DFT results

Within r²SCAN, Hf2Mo [C2/m] is found to have a V/N of 19.7 A^3/atom.
Within MACE-MPA-0 (machine-learned potential), tetragonal LaScO [P4/nmm, #129] is found to have a bulk modulus K of 39 GPa.
Within PET-OMat-S (machine-learned potential), hexagonal CdZn5 [P-62m, #189] (remark: without LO-TO splitting) is found to have a highest Γ-point phonon frequency of 189 cm^-1.
Measurements on GeS0.25Se0.75 (alloy, Pnma) find a band gap of 1.27 eV (nanostructure, diffuse reflectance). Ge4SSe3 [Pm] (+2% uniaxial strain along [010], other dimensions held) was studied in GW (G0W0 from PBE), where its calculated bandgap equals 1.49 eV.
monoclinic C4H12Br4CuN2 [C2/c, #15] (12 GPa) was studied in PBEsol+D3(BJ), where its magnetic moment equals 0.04 Bohr magnetons per atom.
Within GGA-PBEsol, monoclinic CuCdSn4O6 [Pm, #6] (remark: doubtful) is found to have a ΔHf of -1.09 eV per atom.
orthorhombic LaRu2Si [Cmcm, #63] (16 GPa) was studied in GGA-PBEsol, where its V/N equals 16.9 A^3/atom.
Within DFT-LDA, cubic Mg2Y6N [Fm-3m, #225] (ε_biax = -2.4% in the (001) plane, all other strains zero) is found to have a calculated bandgap of 0.00 eV.
Within GGA-PBEsol, rhombohedral Ni3InSnS2 [R-3m, #166] ((0001)-plane biaxial strain: +0.75%) is found to have a density of electronic states g(E) within roughly 0.2 eV on either side of the Fermi level of 0.503 states/eV per atom, an E_strain of 0.868 meV/atom and a mean biaxial stress (tension positive) of 1.162 GPa.
monoclinic TiSb3P [Pm, #6] was studied in HSE, where its calculated bandgap equals 0.00 eV.
cubic TiRuRhTl [F-43m, #216] was studied in HSE03, where its calculated bandgap equals 0.00 eV.
trigonal ordered Hg0.75Zn0.25S0.5Te0.5 [P3m1, #156] was studied in GGA-PBEsol, where its ΔHf equals -0.24 eV per atom.
tetragonal NbPd4Au3 [I4/mmm, #139] was studied in GGA-PBEsol, where its ΔHf equals -0.26 eV per atom.
Within PBE0, trigonal Na3CrI6 [P-31c, #163] is found to have a calculated bandgap of 2.87 eV.
Within GGA-PBEsol, Pd2MnGa [Fm-3m] (on the lattice of Co2MnGa) is found to have a density of electronic states g(E) within roughly 0.2 eV on either side of the Fermi level of 0.496 states/eV per atom, a mean carrier speed at the Fermi energy of 5.215 10⁵ m/s, a spin polarisation in the vicinity of the Fermi level of -29.09 %, a C11 of 459.9 GPa, a C12 of 483.9 GPa and a C44 of 211.6 GPa.
Within BEEF-vdW, Y3Rh2ZnAu2 [Ama2] (+4.5% shear strain between [100] and [001]) is found to have a density of electronic states g(E) within roughly 0.4 eV on either side of the Fermi level of 0.605 states/eV per atom.